Computed values

crystal; symmetry; case; theory; remark; result; measured
pentaniobium trisilicide (Nb5Si3); I4/mcm; -; DFT (r2SCAN); -; "unit-cell edge length a 6.586 Å; c-axis lattice parameter 11.880 Å"; a = 10.026, c = 5.071 Å (β, W5Si3 type)
hexagonal copper(I) phosphide; -; -; DFT (r2SCAN); -; "unit-cell edge length a 6.908 Å; c-axis lattice parameter 7.128 Å"; a = 6.95, c = 7.12 Å (hexagonal)
polar orthorhombic (Pca21) HfO2 with Cd on 3.12% of the cation sites and compensating vacancies on 1.56% of the O sites; -; stress-free, one quasi-random Hf31CdO63 cell; r2SCAN+rVV10; not checked against measurements; "cell parameter a 5.233 Å; b lattice parameter 5.018 Å; c-axis lattice parameter 5.062 Å"; -
cubic zinc-blende GaN with 25% of the cations substituted by Sb; -; fully relaxed, single Ga36Sb12N48 SQS; DFT (r2SCAN); not checked against measurements; cell parameter a 4.670 Å; -
polar orthorhombic (Pca21) HfO2 with N on 3.12% of the anion sites and F on 3.12% of the anion sites; -; unstrained Hf32O60N2F2 supercell; hybrid DFT (HSE06); not checked against measurements; "cell parameter a 5.246 Å; b lattice parameter 5.041 Å; c-axis lattice parameter 5.077 Å"; -
rutile-structured TiO2 with Ti-site co-substitution of 1 Al and 1 P per 16-f.u. supercell; -; lowest-energy arrangement identified, zero stress, space group P1, ideal rutile cell setting with a ≤ b; r2SCAN+rVV10; "not checked against measurements; the rutile cell can't hold a distortion that may lower it"; "lattice parameter along the a axis 4.604 Å; b-axis lattice constant 4.624 Å; c-axis lattice constant 2.930 Å; volume per formula unit 31.18 Å^3; max. cell-angle deviation from 90° 0.7 degrees"; -
boron-doped Al0.75Sc0.25N, hexagonal BN-like polymorph with planarity enforced, 8.33% cation-site doping; -; epitaxially strained to the (0001) plane of the wurtzite phase at +2% biaxial strain, single Al32Sc12B4N48 SQS; DFT (r2SCAN); not checked against measurements; "cell parameter a 3.274 Å; c-axis lattice parameter 4.467 Å"; -
wurtzite AlN with Ti on 8.33% of the cation sites and C on 8.33% of the anion sites; -; stress-free, one quasi-random Al44Ti4C4N44 cell; DFT-LDA; not checked against measurements; "cell parameter a 3.122 Å; c-axis lattice parameter 4.939 Å"; -
boron-doped AlN, hexagonal BN-like polymorph with planarity enforced, 4.17% cation-site doping; -; epitaxially strained to the (0001) plane of the wurtzite phase at -1% biaxial strain, single Al46B2N48 SQS; DFT (r2SCAN); not checked against measurements; "cell parameter a 3.055 Å; c-axis lattice parameter 4.584 Å"; -
rock salt AlN with Ca on 12.5% of the cation sites and Zr on 12.5% of the cation sites; -; stress-free, one quasi-random Al36Ca6Zr6N48 cell; r2SCAN+rVV10; not checked against measurements; cell parameter a 4.251 Å; -
lutetium-doped ZrO2 in the polar Pca2_1 phase, Lu on 6.25% of cation sites with compensating V_O on 1.56% of O sites; -; (111) layer biaxially strained by -2%, one Zr30Lu2O63 quasirandom cell, no configurational averaging; DFT (r2SCAN); not checked against measurements; "cell parameter a 5.239 Å; b lattice parameter 5.048 Å; c-axis lattice parameter 5.099 Å"; -
SrZn2Ge2; I4/mmm; -; DFT (r2SCAN); -; "unit-cell edge length a 4.388 Å; c-axis lattice parameter 10.522 Å"; a = 4.37, c = 10.61 Å
wurtzite AlN with Be on 18.8% of the cation sites and compensating vacancies on 6.25% of the N sites; -; stress-free, one quasi-random Al39Be9N45 cell; hybrid DFT (HSE06); not checked against measurements; "cell parameter a 3.087 Å; c-axis lattice parameter 4.902 Å"; -
A15 Nb3Ir; -; -; DFT (r2SCAN); -; unit-cell edge length a 5.149 Å; a = 5.135 Å (experimental value quoted from ICSD 640833)
polar Pca2₁ ZrO2 with cation-site fractions of 3.12% Sc and 3.12% Nb; -; fully relaxed, single Zr30ScNbO64 SQS; DFT (PBEsol); not checked against measurements; "cell parameter a 5.251 Å; b lattice parameter 5.043 Å; c-axis lattice parameter 5.065 Å"; -
lanthanum-doped HfO2 in the polar Pca2_1 phase, La on 6.25% of cation sites with compensating V_O on 1.56% of O sites; -; (001) layer biaxially strained by +2%, one Hf30La2O63 quasirandom cell, no configurational averaging; DFT-LDA; not checked against measurements; "cell parameter a 5.315 Å; b lattice parameter 5.103 Å; c-axis lattice parameter 4.978 Å"; -
wurtzite GaN alloyed with Sr and Zr at 12.5% and 12.5% of the cation sites, respectively; -; fully relaxed, single Ga36Sr6Zr6N48 SQS; r2SCAN+rVV10; not checked against measurements; "cell parameter a 3.335 Å; c-axis lattice parameter 5.316 Å"; -
polar o-HfO2 with 6.25% of the cations replaced by Ti; -; (001) layer biaxially strained by -2%, one Hf30Ti2O64 quasirandom cell, no configurational averaging; DFT (PBEsol); not checked against measurements; "cell parameter a 5.114 Å; b lattice parameter 4.899 Å; c-axis lattice parameter 5.095 Å"; -
wurtzite Al0.67Sc0.33N doped with 12.5% In on the cation sites; -; fully relaxed, single Al26Sc16In6N48 SQS; DFT-LDA; not checked against measurements; "cell parameter a 3.289 Å; c-axis lattice parameter 5.034 Å"; -
Ca-substituted perovskite SrTiO3 (4 Ca on Sr sites per 8 formula units); -; one quasi-random cell, (001) film at -2% biaxial strain, space group P42mc, pseudocubic axes a ≤ b; DFT-LDA; "not checked against measurements; for one orientation of the dopants"; "lattice parameter along the a axis 3.746 Å; b-axis lattice constant 3.746 Å; c-axis lattice constant 3.951 Å; volume per formula unit 55.45 Å^3"; -
polar o-HfO2 with 25% of the cations replaced by Ce; -; fully relaxed, single Hf24Ce8O64 SQS; DFT (r2SCAN); -; "cell parameter a 5.324 Å; b lattice parameter 5.149 Å; c-axis lattice parameter 5.176 Å"; -
polar Pca2₁ ZrO2 with cation-site fractions of 3.12% Ge and 3.12% Ti; -; fully relaxed, single Zr30GeTiO64 SQS; r2SCAN+rVV10; not checked against measurements; "cell parameter a 5.283 Å; b lattice parameter 5.043 Å; c-axis lattice parameter 5.069 Å"; -
Si-substituted perovskite SrTiO3 (1 Si on Ti sites per 4 formula units); -; P4/m phase, no external stress, a ≤ b ≤ c in pseudocubic notation; DFT-LDA; not checked against measurements; "lattice parameter along the a axis 3.788 Å; b-axis lattice constant 3.788 Å; c-axis lattice constant 3.816 Å; volume per formula unit 54.74 Å^3; mean bridging-anion bond angle between neighbouring octahedra 174.5 degrees"; -
wurtzite AlN doped with Mg on 18.8% of cation sites and charge-compensated by vacancies on 6.25% of the N sites; -; fully relaxed, single Al39Mg9N45 SQS; hybrid DFT (HSE06); not checked against measurements; "cell parameter a 3.178 Å; c-axis lattice parameter 4.999 Å"; -
Ruddlesden–Popper (RP) compound Ca4Sn3O10; -; SG P21/c, stress = 0, ideal RP axes a ≤ b; DFT-LDA; "this method missed its lab check; the Ruddlesden-Popper cell can't hold tilts that may lower it"; "lattice parameter along the a axis 3.938 Å; b-axis lattice constant 3.938 Å; c-axis lattice constant 27.312 Å; volume per formula unit 211.60 Å^3"; -
wurtzite GaN alloyed with Ca and Sn at 8.33% and 8.33% of the cation sites, respectively; -; fully relaxed, single Ga40Ca4Sn4N48 SQS; DFT (r2SCAN); not checked against measurements; "cell parameter a 3.260 Å; c-axis lattice parameter 5.270 Å"; -
BaPtSb; P-6m2; -; DFT (r2SCAN); without dispersion, so weakly bound layers or chains may lie too far apart; "unit-cell edge length a 4.571 Å; c-axis lattice parameter 4.948 Å"; a = 4.535, c = 4.884 Å (ordered AlB2 type)
wurtzite GaN doped with 33.3% Lu on the cation sites; -; (0001) layer biaxially strained by +3%, one Ga32Lu16N48 quasirandom cell, no configurational averaging; DFT (r2SCAN); not checked against measurements; "cell parameter a 3.466 Å; c-axis lattice parameter 5.111 Å"; -
yttrium-doped GaN, hexagonal BN-like polymorph with planarity enforced, 16.7% cation-site doping; -; epitaxially strained to the (0001) plane of the wurtzite phase at +1% biaxial strain, single Ga40Y8N48 SQS; r2SCAN+rVV10; not checked against measurements; "cell parameter a 3.317 Å; c-axis lattice parameter 5.013 Å"; -
erbium-doped ZrO2 in the polar Pca2_1 phase, Er on 12.5% of cation sites with compensating V_O on 3.12% of O sites; -; fully relaxed, single Zr28Er4O62 SQS; DFT (r2SCAN); "not checked against measurements; a more distorted form of the stress-free polar phase is lower"; "cell parameter a 5.296 Å; b lattice parameter 5.109 Å; c-axis lattice parameter 5.161 Å"; -
strontium-doped HfO2 in the polar Pca2_1 phase, Sr on 6.25% of cation sites with compensating V_O on 3.12% of O sites; -; fully relaxed, single Hf30Sr2O62 SQS; hybrid DFT (HSE06); not checked against measurements; "cell parameter a 5.272 Å; b lattice parameter 5.042 Å; c-axis lattice parameter 5.113 Å"; -
rocksalt SrO; -; stress-free, space group Fm-3m, pseudocubic axes a ≤ b ≤ c; r2SCAN+rVV10; -; "lattice parameter along the a axis 5.142 Å; b-axis lattice constant 5.142 Å; c-axis lattice constant 5.142 Å; volume per formula unit 33.99 Å^3"; -